First-principles data

| Compound | Symmetry | System | Functional | Result | observed |
|---|---|---|---|---|---|
| triclinic K2Mo2O7 | P-1, no. 2 | - | r2SCAN | V/N 16.0 Å³ per atom | volume 15.79 Å³/atom (diffraction) |
| MgAg3In3 | R-3 | - | r2SCAN | average vacancy-set energy 0.65 eV | - |
| chalcopyrite ZnSiAs2 | I-42d, no. 122 | copper interstitial (Cu_i) | the study of a defect (r2SCAN, against HSE06's band edges) | defect formation enthalpy at mid-gap E_F under the growth conditions most favourable to the defect 1.74 eV; interstitial incorporation energy of copper from its elemental phase, with the Fermi level at the centre of the band gap 1.74 eV | - |
| tetragonal Ra3GeO5 | I4/mcm, no. 140 | - | r2SCAN | mass density 8.17 g/cm3; ΔE vs. competing phases -10 meV atom⁻¹; cohesive energy E_c 5.11 eV per atom | - |